DFT results

compound & space group & experiment & theory & remark & Mn spin moment [Bohr magnetons] \\
\hline
MnPSe$_{3}$ & R-3, No. 148 & ordered moment = 4.67 μB (for Mn, give or take 0.15, at 15 K, by neutron total scattering, on a powder) & PBE0 & - & 4.51 \\
crednerite CuMnO$_{2}$ & - & ordered moment = 3.03 μB (for Mn, roughly, at 4 K, by neutron diffraction, on a powder) & r2SCAN+U & - & 3.38 \\
MnAl$_{2}$O$_{4}$ spinel & Fd-3m, No. 227 & ordered moment = 3.58 μB (spinel, for Mn, 4.2 K, tetrahedral site, inversion 0.042, not corrected for inversion, neutron diffraction) & rev-vdW-DF2 & - & 3.85 \\
alpha-MnS & - & ordered moment = 5 μB (α, for Mn, 4.2 K) & PBE & - & 4.09 \\
BaMn$_{2}$Sb$_{2}$ & I4/mmm, No. 139 & ordered moment = 3.83 μB (tetragonal ThCr2Si2-type, single crystal, for Mn, 6 K, single-crystal neutron diffraction) & PBE+D3 & D3 may have made this false & 3.62 \\
2-MnP$_{4}$ & - & - & rVV10 & - & 0.00 \\
BaMnF$_{4}$ & Cmc2$_{1}$, No. 36 & ordered moment = 4.8 μB (for Mn, neutron diffraction) & LAK & - & 4.19 \\
L12 Mn3Ir & Pm-3m & ordered moment = 2.6 μB (L12 (AuCu3 type), for Mn) & BLYP & - & 2.79 \\